Computed values

| Formula | Symmetry | Case | expt. | Theory | Remark | Result |
|---|---|---|---|---|---|---|
| amorphous indium gallium oxide with an atomic In:Ga ratio of 1:5 | - | O atom (bonded to 3 Ga at 1.86 to 1.89 Å), sample 1, generated by quenching, no defect introduced | - | HSE06 on r2SCAN geometries | such values missed their lab check; a learned potential made the glass | quadrupole coupling C_Q of ¹⁷O 5.15 MHz |
| L12 ScPt3 | Pm-3m | - | a = 3.954 Å (diffraction) | r2SCAN meta-GGA | - | lattice constant a 3.978 Å |